DFT results

Task: estimate the SevenNet-l3i5 (machine-learned potential) result for C$_{3}$HfV$_{2}$ (C2/m) (remark: without LO-TO splitting).
Answer: highest-frequency Γ mode without LO–TO splitting 726 cm^-1

Q: What does MACE-MPA-0 (machine-learned potential) give for AlGaPSb (R3m) (+2% biaxial strain in the (0001) plane, other dimensions held) (remark: without LO-TO splitting)?
A: The highest-frequency Γ mode without LO–TO splitting is 338 cm^-1.

Task: estimate the PET-OMat-S (machine-learned potential) result for δ-titanium(II) hydride (at 6 GPa) (remark: without LO-TO splitting).
Answer: highest-frequency Γ mode without LO–TO splitting 1338 cm^-1

Task: estimate the PBE+D3(BJ) result for ordered Hf$_{0.25}$Zr$_{0.75}$Se$_{2}$ (P$\bar{3}$m1) (remark: without LO-TO splitting).
Answer: highest-frequency Γ mode without LO–TO splitting 255 cm^-1

Q: What does PET-OMat-S (machine-learned potential) give for rock-salt sodium bromide (Fm$\bar{3}$m) (+4.5% biaxial strain in the (001) plane, other dimensions held) (remark: without LO-TO splitting)?
A: The highest-frequency Γ mode without LO–TO splitting is 124 cm^-1.
Experimentally, NaBr (Fm-3m) has a highest zone-centre phonon of 135 cm⁻¹ (film, far-infrared transmission).

Q: What does MACE-MPA-0 (machine-learned potential) give for SrGeCrNbO6 (F-43m) (remark: without LO-TO splitting)?
A: The highest-frequency Γ mode without LO–TO splitting is 847 cm^-1.

Task: estimate the DFT-LDA result for SnSiO4 (Pc) (remark: without LO-TO splitting).
Answer: highest-frequency Γ mode without LO–TO splitting 1073 cm^-1

Q: What does GFN1-xTB (tight binding) give for B$_{2}$NP (Cmm2) (remark: without LO-TO splitting)?
A: The highest-frequency Γ mode without LO–TO splitting is 1184 cm^-1.

Q: What does PET-OMAD-S (machine-learned potential) give for tantalum monophosphide (I4$_{1}$md) (-2.4% uniaxial strain along [100], other dimensions held) (remark: without LO-TO splitting)?
A: The highest-frequency Γ mode without LO–TO splitting is 407 cm^-1.
Experimentally, unstrained TaP (I41md) has a highest zone-centre phonon of 411 cm⁻¹ (single crystal, Raman at room temperature).

Task: estimate the PBE+D3(BJ) result for Br$_{2}$NbSe$_{2}$ (C2/m) (+2.4% biaxial strain in the (001) plane) (remark: without LO-TO splitting).
Answer: highest-frequency Γ mode without LO–TO splitting 334 cm^-1

Q: What does PET-OMAD-S+D3(BJ) (machine-learned potential) give for Ga$_{2}$In$_{2}$Se$_{3}$Te (P3m1) (remark: without LO-TO splitting)?
A: The highest-frequency Γ mode without LO–TO splitting is 263 cm^-1.

Q: What does DFT (PBEsol) give for In$_{2}$LiRu (Fm$\bar{3}$m) (+3% biaxial strain in the (110) plane) (remark: without LO-TO splitting)?
A: The highest-frequency Γ mode without LO–TO splitting is 366 cm^-1.

Task: estimate the MACE-MPA-0 (machine-learned potential) result for C$_{2}$GeSnV$_{2}$ (P3m1) (remark: without LO-TO splitting).
Answer: highest-frequency Γ mode without LO–TO splitting 538 cm^-1

Q: What does DFT (PBE) give for Sn2GeSiO8 (Pmmm) (remark: without LO-TO splitting)?
A: The highest-frequency Γ mode without LO–TO splitting is 846 cm^-1.

Task: estimate the r2SCAN meta-GGA result for AlCu (Pmmn) (+2.4% biaxial strain in the (010) plane) (remark: without LO-TO splitting).
Answer: highest-frequency Γ mode without LO–TO splitting 341 cm^-1

Q: What does DFT (PBE) give for Ba$_{2}$O$_{6}$PbSn (P4/mmm) (remark: without LO-TO splitting)?
A: The highest-frequency Γ mode without LO–TO splitting is 588 cm^-1.

Q: What does DFT (PBE) give for vanadium(III) nitride (F$\bar{4}$3m) (remark: without LO-TO splitting)?
A: The highest-frequency Γ mode without LO–TO splitting is 525 cm^-1.

Task: estimate the DFT (PBE) result for AgAl (Pmmn) (remark: without LO-TO splitting).
Answer: highest-frequency Γ mode without LO–TO splitting 278 cm^-1

Task: estimate the MACE-MPA-0 (machine-learned potential) result for chalcopyrite CGSe (I$\bar{4}$2d) (-0.5% uniaxial strain along [110]) (remark: without LO-TO splitting).
Answer: highest-frequency Γ mode without LO–TO splitting 224 cm^-1
Experimentally, unstrained CuGaSe2 (I-42d) has a highest zone-centre phonon of 257 cm⁻¹ (polarised infrared reflectivity).

Task: estimate the DFT (PBEsol) result for osbornite (titanium(III) nitride) (+2% uniaxial strain along [001], other dimensions held) (remark: without LO-TO splitting).
Answer: highest-frequency Γ mode without LO–TO splitting 531 cm^-1

Q: What does MACE-MPA-0 (machine-learned potential) give for Cd$_{2}$In$_{2}$O$_{5}$ (P6$_{3}$/mmc) (remark: without LO-TO splitting)?
A: The highest-frequency Γ mode without LO–TO splitting is 546 cm^-1.

Q: What does r2SCAN meta-GGA give for cubic perovskite potassium trifluoronickelate (-0.75% biaxial strain in the (001) plane) (remark: not the ground state; without LO-TO splitting)?
A: The highest-frequency Γ mode without LO–TO splitting is 466 cm^-1.
Experiment gives unstrained KNiF3 (Pm-3m) a highest zone-centre phonon of 448 cm⁻¹ (at room temperature, by infrared reflectivity).

Q: What does PET-MAD-S 1.6 (machine-learned potential) give for MgPbSeTe (R3m) (remark: without LO-TO splitting)?
A: The highest-frequency Γ mode without LO–TO splitting is 204 cm^-1.

Q: What does DFT (PBEsol) give for MgScSe<sub>2</sub>I (No. 119) (sheared by +2.25% between the [001] and [100] axes) (remark: without LO-TO splitting)?
A: The highest-frequency Γ mode without LO–TO splitting is 294 cm^-1.